Simulation summary

At the r²SCAN level, BaGe₃Si (I4mm) shows a density of states N(E) averaged over approximately E_F ± 0.2 eV of 0.389 states/eV per atom, a Drude plasma energy ħω_p averaged over directions of 6.272 eV, a basal-plane Drude plasma energy ħω_p of 7.122 eV, an ω_p ∥ c of 4.067 eV, a direction-averaged ρλ of 12.61 10⁻¹⁶ Ω m² and a resistivity–mean free path product in the basal plane of 10.48 10⁻¹⁶ Ω m².
At the r²SCAN level, BaPbWO₆ (P312) shows a softest optical mode frequency at q = 0 (negative if unstable) of 28.64 cm^-1, a relative permittivity ε_r (electronic contribution, averaged over directions) of 4.522 and an orientationally averaged refractive index in the long-wavelength limit of 2.127.
At the SevenNet-l3i5 (machine-learned potential) level, MnBeGeSiAs₄ (I-4) shows an elastic tensor component C44 of 28.27 GPa, a highest zone-center phonon frequency of the computed cell of 404.0 cm^-1, an energy of mixing ΔE_mix (reference states: Be₂GeSiAs₄ and Mn₂GeSiAs₄, both in space group I-4) of 20.82 meV per atom, a Hill-averaged Poisson ratio of 0.352, a polycrystalline longitudinal sound velocity of 4.739 km/s and a v_t (polycrystal) of 2.261 km/s.
At the r²SCAN level, BaIn2 (Imma) shows a density of states N(E) averaged over approximately E_F ± 0.2 eV of 0.181 states/eV per atom.
According to r²SCAN+rVV10, Ga₃VO₇ (R3m) has a directional harmonic mean hole mass ⟨1/m_h*⟩⁻¹ of 1.977 mₑ.
At the GGA-PBEsol level, Li₅Ag₃ (Cmmm) (remark: without LO-TO splitting) shows a highest-frequency Γ mode without LO–TO splitting of 413 cm^-1.
According to DD-r²SCANH, LuAt₃ (Cmcm) (lattice parameters set to LaAt₃ values) has a theoretical energy gap of 2.56 eV.
At the SCAN+rVV10 level, MgGa2Se3Te (P1) (-0.75% uniaxial strain along [010]) shows a theoretical energy gap of 2.08 eV.
At the HSE level, Rb₂CrF₅ (P4/mmm) (+3% (001) biaxial strain) shows a V/N of 20.5 A^3/atom. In experiments on unstrained Rb2CrF5 (Pnma), the volume is 16.11 Å³/atom (diffraction).
At the HISS level, MgCdSSe (P6₃mc) shows a V/N of 25.5 A^3/atom.
At the GGA-PBEsol level, Mg₂GeSiP₄ (I-4) shows a formation energy per atom of -0.36 eV/atom.
According to PET-OMAD-S (machine-learned potential), Ba₂AsP₇ (P1) has a formation energy per atom of -0.42 eV/atom.